At the DFT-r2SCAN level, CoO7V3 (R-3) shows a maximum local spin moment of 2.590 Bohr magnetons. According to PBE+U, RbLaCrO4 (Pbcm) has a cell volume per atom of 14.8 Å3/atom. Experimentally, Fe0.5Ni0.5 (alloy, Fm-3m) has a saturation moment per atom of 1.65 μB (magnetisation). According to DFT-PBEsol, L10 FeNi has a total magnetic moment per atom of 1.58 μB/atom. At the DFT-PBE level, Li3O12SbTe4 (P1) shows a cell volume per atom of 14.8 Å3/atom. According to mBJ, Ge3Si3N8 (Pm) (-2% biaxial strain in the (001) plane) has a conduction-band effective mass of 0.40 m₀. At the PBE+U level, tetragonal PbTiO3 (P4mm) (+1.6% biaxial strain in the (110) plane) shows a directionally averaged hole effective mass (harmonic mean) of 0.603 m₀, a ΔE vs. the undeformed cell of 2.866 meV/atom and a ⟨σ_∥⟩ (tension positive) of 2.405 GPa. According to AM05, O5RuW (Amm2) (+3.38% [010]/[001] shear strain) has a calculated band gap of 0.00 eV. At the DFT-r2SCAN level, a sheet of PtTe shows a calculated band gap of 0.00 eV.